## CdSr<sub>2</sub>Si in Amm2
r²SCAN results
calculated density: 4.114 g cm⁻³
average nearest-neighbour interatomic distance: 3.051 angstrom
lattice parameter along the a axis: 4.550 angstrom
cell parameter along the b axis: 4.725 angstrom
unit-cell parameter c: 11.86 angstrom
average bond length from Cd to its 2 closest atoms: 2.728 angstrom

## anti-Ruddlesden–Popper Ca<sub>4</sub>As<sub>2</sub>O
PBEsol results
calculated density: 3.505 g cm⁻³
average nearest-neighbour interatomic distance: 2.547 angstrom
lattice parameter along the a axis: 4.499 angstrom
unit-cell parameter c: 15.27 angstrom
average Ca nearest-neighbor distance: 2.431 angstrom
lab value: a = 4.537 Å

## YMg<sub>2</sub>SiGe in Cmmm, superlattice with a 1 + 1 repeat
r²SCAN results
calculated density: 3.865 g cm⁻³
average nearest-neighbour interatomic distance: 2.681 angstrom
lattice parameter along the a axis: 5.922 angstrom
cell parameter along the b axis: 11.67 angstrom
unit-cell parameter c: 5.926 angstrom
average bond length from Ge to its 5 closest atoms: 2.652 angstrom

## ordered Ta<sub>0.5</sub>Nb<sub>0.5</sub>V<sub>2</sub> in F-43m
r²SCAN results
calculated density: 8.796 g cm⁻³
average nearest-neighbour interatomic distance: 2.661 angstrom
lattice parameter along the a axis: 7.118 angstrom
average bond length from V to its 6 closest atoms: 2.517 angstrom

## PdCuHf<sub>2</sub> in P2<sub>1</sub>/m, superlattice with a 4 + 4 repeat
r²SCAN results
calculated density: 12.55 g cm⁻³
average nearest-neighbour interatomic distance: 2.696 angstrom
lattice parameter along the a axis: 6.308 angstrom
cell parameter along the b axis: 3.333 angstrom
unit-cell parameter c: 13.26 angstrom
conventional unit-cell parameter β: 90.20 degrees

## Ga<sub>2</sub>Y<sub>6</sub>CN in P4/mmm, superlattice with a 2 + 2 repeat
r²SCAN results
calculated density: 5.259 g cm⁻³
average nearest-neighbour interatomic distance: 2.586 angstrom
lattice parameter along the a axis: 4.797 angstrom
unit-cell parameter c: 19.18 angstrom
average bond length from N to its 6 closest atoms: 2.391 angstrom
average bond length from C to its 6 closest atoms: 2.405 angstrom

## PtPdNi<sub>2</sub>Si<sub>2</sub> in P2<sub>1</sub>/m, superlattice with a 2 + 2 repeat
r²SCAN results
calculated density: 10.42 g cm⁻³
average nearest-neighbour interatomic distance: 2.318 angstrom
lattice parameter along the a axis: 6.034 angstrom
cell parameter along the b axis: 3.554 angstrom
unit-cell parameter c: 7.059 angstrom
conventional unit-cell parameter β: 90.11 degrees

## InAuAgBa<sub>2</sub> in Pmmn, superlattice with a 2 + 2 repeat
r²SCAN results
calculated density: 7.379 g cm⁻³
average nearest-neighbour interatomic distance: 3.162 angstrom
lattice parameter along the a axis: 4.822 angstrom
cell parameter along the b axis: 6.544 angstrom
unit-cell parameter c: 19.81 angstrom
average bond length from Ag to its 10 closest atoms: 3.352 angstrom

## RhRuHf<sub>2</sub> in P4/mmm, superlattice with a 2 + 2 repeat
PBEsol results
calculated density: 13.89 g cm⁻³
average nearest-neighbour interatomic distance: 2.787 angstrom
lattice parameter along the a axis: 3.244 angstrom
unit-cell parameter c: 12.74 angstrom
average bond length from Rh to its 8 closest atoms: 2.794 angstrom
average bond length from Ru to its 8 closest atoms: 2.791 angstrom

## Co<sub>2</sub>Ir<sub>4</sub>FeMn in Pmmm, superlattice with a 2 + 2 repeat
PBEsol results
remark: not the ground state; doubtful
calculated density: 16.72 g cm⁻³
average nearest-neighbour interatomic distance: 2.578 angstrom
lattice parameter along the a axis: 3.567 angstrom
cell parameter along the b axis: 3.727 angstrom
unit-cell parameter c: 14.91 angstrom
average bond length from Mn to its 12 closest atoms: 2.599 angstrom

## Ag2AlFeS4 in I-4
PBEsol results
calculated density: 4.343 g cm⁻³
average nearest-neighbour interatomic distance: 2.312 angstrom
lattice parameter along the a axis: 5.574 angstrom
unit-cell parameter c: 10.50 angstrom
average bond length from Ag to its 4 closest atoms: 2.491 angstrom

## RhIrSrB<sub>2</sub> in P2/c, superlattice with a 2 + 2 repeat
r²SCAN results
calculated density: 8.806 g cm⁻³
average nearest-neighbour interatomic distance: 2.293 angstrom
lattice parameter along the a axis: 7.111 angstrom
cell parameter along the b axis: 6.070 angstrom
unit-cell parameter c: 7.121 angstrom
conventional unit-cell parameter β: 97.11 degrees

## Nb2Cu in I4/mcm
r²SCAN results
calculated density: 8.624 g cm⁻³
average nearest-neighbour interatomic distance: 2.588 angstrom
lattice parameter along the a axis: 6.302 angstrom
unit-cell parameter c: 4.836 angstrom
average bond length from Cu to its 10 closest atoms: 2.622 angstrom

## WSnO<sub>4</sub> in I4<sub>1</sub>md
r²SCAN results
calculated density: 8.389 g cm⁻³
average nearest-neighbour interatomic distance: 2.010 angstrom
lattice parameter along the a axis: 6.670 angstrom
unit-cell parameter c: 6.523 angstrom
average bond length from W to its 6 closest atoms: 2.008 angstrom

## Au2NiRhO4 in R-3m, 2 + 2 superlattice
r²SCAN results
calculated density: 10.62 g cm⁻³
average nearest-neighbour interatomic distance: 2.019 angstrom
lattice parameter along the a axis: 3.029 angstrom
unit-cell parameter c: 73.14 angstrom
average bond length from Rh to its 6 closest atoms: 2.034 angstrom
average bond length from Ni to its 6 closest atoms: 1.994 angstrom

## Mo<sub>2</sub>CaSrO<sub>8</sub> in P-1, superlattice with a 2 + 2 repeat
r²SCAN results
calculated density: 4.476 g cm⁻³
average nearest-neighbour interatomic distance: 1.898 angstrom
lattice parameter along the a axis: 6.939 angstrom
cell parameter along the b axis: 6.961 angstrom
unit-cell parameter c: 7.547 angstrom
average bond length from Sr to its 8 closest atoms: 2.563 angstrom

## PdPtHf<sub>6</sub> in Pm-3
r²SCAN results
calculated density: 14.53 g cm⁻³
average nearest-neighbour interatomic distance: 2.760 angstrom
lattice parameter along the a axis: 5.393 angstrom
average bond length from Hf to its 14 closest atoms: 3.134 angstrom

## SnZrS<sub>2</sub>Te<sub>2</sub> in Cm
r2SCAN+D3(BJ) results
calculated density: 5.252 g cm⁻³
average nearest-neighbour interatomic distance: 2.662 angstrom
lattice parameter along the a axis: 14.49 angstrom
cell parameter along the b axis: 3.796 angstrom
unit-cell parameter c: 6.849 angstrom
conventional unit-cell parameter β: 117.3 degrees

## Ga<sub>2</sub>InAlAs<sub>4</sub> in Pm, superlattice with a 1 + 1 repeat
HSE06 results
calculated density: 4.979 g cm⁻³
average nearest-neighbour interatomic distance: 2.478 angstrom
lattice parameter along the a axis: 7.085 angstrom
cell parameter along the b axis: 4.088 angstrom
unit-cell parameter c: 7.094 angstrom
conventional unit-cell parameter β: 109.5 degrees

## AuCuRh<sub>2</sub>Ta<sub>2</sub> in P4mm, superlattice with a 2 + 2 repeat
r²SCAN results
calculated density: 14.78 g cm⁻³
average nearest-neighbour interatomic distance: 2.676 angstrom
lattice parameter along the a axis: 3.324 angstrom
unit-cell parameter c: 16.85 angstrom
average bond length from Au to its 10 closest atoms: 2.828 angstrom
average bond length from Cu to its 10 closest atoms: 2.709 angstrom

## IrRuFe<sub>6</sub> in P-6m2, superlattice with a 1 + 1 repeat
r²SCAN results
calculated density: 11.92 g cm⁻³
average nearest-neighbour interatomic distance: 2.437 angstrom
lattice parameter along the a axis: 5.047 angstrom
unit-cell parameter c: 3.967 angstrom
average bond length from Ir to its 12 closest atoms: 2.513 angstrom
average bond length from Ru to its 12 closest atoms: 2.510 angstrom

## Ga4TeSeS2 in P3m1, (2,2) superlattice
r2SCAN+D3(BJ) results
calculated density: 4.677 g cm⁻³
average nearest-neighbour interatomic distance: 2.428 angstrom
lattice parameter along the a axis: 3.753 angstrom
unit-cell parameter c: 32.00 angstrom
average bond length from Te to its 3 closest atoms: 2.578 angstrom
average bond length from Se to its 3 closest atoms: 2.453 angstrom

## Bi<sub>2</sub>Se<sub>2</sub>ICl in P3m1, superlattice with a 2 + 2 repeat
r2SCAN+D3(BJ) results
calculated density: 6.346 g cm⁻³
average nearest-neighbour interatomic distance: 2.926 angstrom
lattice parameter along the a axis: 4.163 angstrom
unit-cell parameter c: 25.75 angstrom
average bond length from I to its 3 closest atoms: 3.243 angstrom
average bond length from Cl to its 3 closest atoms: 2.934 angstrom

## TiSrO<sub>3</sub> in Amm2
PBEsol results
calculated density: 5.145 g cm⁻³
average nearest-neighbour interatomic distance: 2.072 angstrom
lattice parameter along the a axis: 3.893 angstrom
cell parameter along the b axis: 5.514 angstrom
unit-cell parameter c: 5.518 angstrom
average bond length from Sr to its 12 closest atoms: 2.757 angstrom
lab value: TiSrO3 (cubic perovskite, Pm-3m): density = 5.118 g/cm³ (ceramic, X-ray (theoretical) density from measured unit cell volume, X-ray diffraction)